[PBE+D3] GaBAsSb in R3m, No. 160: atomic volume = 20.9 Å³ per atom
[PET-OMat-S (machine-learned potential)] HfSiS in P4/nmm, No. 129: atomic volume = 16.7 Å³ per atom [measured: volume = 16.52 Å³/atom (diffraction)]
[GFN1-xTB (tight binding)] SiGe2 in P-3m1, No. 164: atomic volume = 23.5 Å³ per atom
[PET-OMAD-S (machine-learned potential)] ZrAs2 in Pnma, No. 62, +3% isotropic strain within the (100) plane: atomic volume = 19.4 Å³ per atom [measured: unstrained ZrAs2 (Pnma): volume = 18.87 Å³/atom (diffraction)]
[MEAM (force field)] MnCo7 in Cmm2, No. 35, under uniaxial strain of +2% in the [100] direction: atomic volume = 11.2 Å³ per atom
[DFT (PBE)] MgZn2O3 in P3m1, No. 156, P3m1-ordered, unlike-pair fraction 17%: atomic volume = 12.3 Å³ per atom
[MACE-MPA-0 (machine-learned potential)] Cs2BaPbCl6 in P4/mmm, No. 123, at 6 GPa: atomic volume = 33.9 Å³ per atom
[DFT (r2SCAN)] Cd3Be3S5Se in P3m1, No. 156: atomic volume = 20.1 Å³ per atom
[GFN1-xTB (tight binding)] In2Ga3AlP6 in Cm, -1.5% uniaxial strain along [010]: atomic volume = 23.1 Å³ per atom
[r²SCAN+D3(BJ)] ScHO2 in Cmc2_1, No. 36: atomic volume = 10.5 Å³ per atom
[DFT (PBE)] V3Fe3C in Fd-3m, No. 227: atomic volume = 11.1 Å³ per atom
[PBE+D3] PbGeCS in P3m1, No. 156, -1.5% isotropic strain within the (0001) plane: atomic volume = 20.3 Å³ per atom
[MEAM (force field)] CoNiAl2 in Cmmm, No. 65, +0.5% isotropic strain within the (001) plane (remark: doubtful: it relaxed to a cell whose proportions differ from the given one's by over 8%): atomic volume = 12.0 Å³ per atom
[GFN1-xTB (tight binding)] SnGe3 in R3m: atomic volume = 26.2 Å³ per atom
[DFT (LDA)] HfSiC2 in Pmm2: atomic volume = 12.0 Å³ per atom
[MS2] InGaSb2 in P3m1: atomic volume = 31.4 Å³ per atom